crystal, space group, experiment, method, computed widest gap near the Fermi level [eV], computed gap between filled and empty levels [eV]
AlGaO3, R-3, "AlGaO3 (alloy, R-3c): band gap 6.45 eV (film, XPS energy-loss onset)", PBE, 4.128, 4.128